First-principles data

Task: estimate the HSE06 hybrid DFT result for AgF8KY2 (P21/m, #11).
Answer: calculated E_g^dir 5.71 eV and calculated band-gap energy (incl. SOC) 5.52 eV

Task: estimate the HSE06+D3 result for Ba2GaAs2F (Ibam).
Answer: calculated E_g^dir 1.28 eV, calculated band-gap energy (incl. SOC) 1.28 eV, ρ 5.37 g/cc and formation energy ΔE_cp relative to the most competing phases 54 meV atom⁻¹

Q: What does HSE06 hybrid DFT give for kagome-staircase nickel orthovanadate?
A: The calculated E_g^dir is 4.15 eV, the ρ is 4.85 g/cc and the formation energy ΔE_cp relative to the most competing phases is -18 meV atom⁻¹.
In the lab, it shows a band gap of 2.29 eV (Kagome staircase, single crystal, 300 K, optical absorption) and a density of 4.86 g/cm³ (powder, X-ray density, X-ray and neutron diffraction).

Task: estimate the HSE06 hybrid DFT result for O6Ti3Y (P-1, #2).
Answer: calculated E_g^dir 1.49 eV

Task: estimate the HSEsol result for Er2La4O9 (C2/m, #12) (remark: 4f levels left out).
Answer: calculated E_g^dir 5.09 eV and calculated band-gap energy (incl. SOC) 4.78 eV

Q: What does HSE06 hybrid DFT give for Sr2ZnIrO6 (I4/m)?
A: The calculated E_g^dir is 2.02 eV and the calculated band-gap energy (incl. SOC) is 1.69 eV.

Task: estimate the HSE06 hybrid DFT result for MgCd4O5 (I4/m).
Answer: calculated E_g^dir 2.60 eV and calculated band-gap energy (incl. SOC) 1.33 eV

Q: What does HSE06 hybrid DFT give for Cs2HfS4 (Pbca, #61)?
A: The calculated E_g^dir is 3.17 eV.

Task: estimate the HSE06 hybrid DFT result for Zn(OH)F (Cmc21).
Answer: calculated E_g^dir 4.81 eV

Task: estimate the HSE06 hybrid DFT result for CrO3V (R3c, #161).
Answer: calculated E_g^dir 3.04 eV, ρ 5.10 g/cc and formation energy ΔE_cp relative to the most competing phases 8 meV atom⁻¹

Task: estimate the r2SCAN meta-GGA result for Ba3Be2O8Sr3 (C2, #5).
Answer: calculated E_g^dir 3.59 eV

Task: estimate the r2SCAN+rVV10 result for AgMgPS4 (Pc, #7).
Answer: calculated E_g^dir 2.74 eV

Q: What does HSE06 hybrid DFT give for silicon monotelluride (Cmc21, #36)?
A: The calculated E_g^dir is 1.11 eV and the calculated band-gap energy (incl. SOC) is 0.96 eV.
When SiTe (amorphous) is measured, the optical gap is 1.24 eV (mobility edge to mobility edge transition, pump-probe reflectivity).

Task: estimate the HSE06 hybrid DFT result for KBa7Sr7Gd(O2)16 (P1).
Answer: calculated E_g^dir 4.74 eV

Q: What does HSE06 hybrid DFT give for yttrium tungstate (P213, #198)?
A: The calculated E_g^dir is 6.30 eV and the calculated band-gap energy (incl. SOC) is 6.25 eV.

Task: estimate the HSE06 hybrid DFT result for CuGa2AsSe2 (I-4m2).
Answer: calculated E_g^dir 0.89 eV and calculated band-gap energy (incl. SOC) 0.81 eV

Task: estimate the HSE06 hybrid DFT result for ordered Hg0.25Zn0.75Te (I-42m, #121).
Answer: calculated E_g^dir 1.63 eV

Q: What does HSE06 hybrid DFT give for Ga10Ge9N26Zn6 (P3, #143)?
A: The calculated E_g^dir is 2.98 eV.

Q: What does HSE06 hybrid DFT give for RbAuTi2Nb2O10 (P21/m)?
A: The calculated E_g^dir is 3.69 eV.

Task: estimate the r2SCAN+U result for nickel tellurite (Pnma, #62).
Answer: calculated E_g^dir 2.93 eV and calculated band-gap energy (incl. SOC) 2.86 eV

Q: What does HSE06 hybrid DFT give for ScInSe3 (Cmc21)?
A: The calculated E_g^dir is 1.70 eV and the calculated band-gap energy (incl. SOC) is 1.18 eV.

Q: What does HSE06 hybrid DFT give for Mg3O12Sr3Te2 (Ia-3d, #230)?
A: The calculated E_g^dir is 4.86 eV.

Task: estimate the HSE06 hybrid DFT result for CoV3O9 (C2/c).
Answer: calculated E_g^dir 3.16 eV

Task: estimate the HSE06 hybrid DFT result for NaTa(BO3)2 (R-3).
Answer: calculated E_g^dir 6.04 eV

Q: What does r2SCAN+U give for Cs8Fe8O48Si15Sn (P1, #1)?
A: The calculated E_g^dir is 3.25 eV.

Task: estimate the r2SCAN+U+rVV10 result for copper germanate (P42/nmc, #137).
Answer: calculated E_g^dir 2.54 eV
In the lab, CuGeO3 (dehydrated dioptase type, R-3) shows a band gap of 3.47 eV (powder, 300 K, UV-VIS reflectance).

Task: estimate the r2SCAN+D4 result for Bi2HgO4 (C2/m, #12).
Answer: calculated E_g^dir 2.79 eV

Q: What does HSE06 hybrid DFT give for HgMo2O8Sr (I-4, #82)?
A: The calculated E_g^dir is 3.28 eV and the calculated band-gap energy (incl. SOC) is 3.19 eV.

Q: What does HSE06 hybrid DFT give for B2C2Ca (I4/mcm, #140)?
A: The calculated E_g^dir is 1.69 eV.

Task: estimate the r2SCAN0 result for Sr8Ca7CrO16 (P-1).
Answer: calculated E_g^dir 4.22 eV, ρ 4.42 g/cc and formation energy ΔE_cp relative to the most competing phases 86 meV atom⁻¹

Task: estimate the HSE06 hybrid DFT result for wurtzite BeTe (P63mc).
Answer: calculated E_g^dir 3.56 eV
When BeTe (F-43m) is measured, the smallest direct gap is 4.1 eV (298 K).

Task: estimate the HSE06 hybrid DFT result for Cd2MgTe4Zn (I-42m, #121).
Answer: calculated E_g^dir 2.14 eV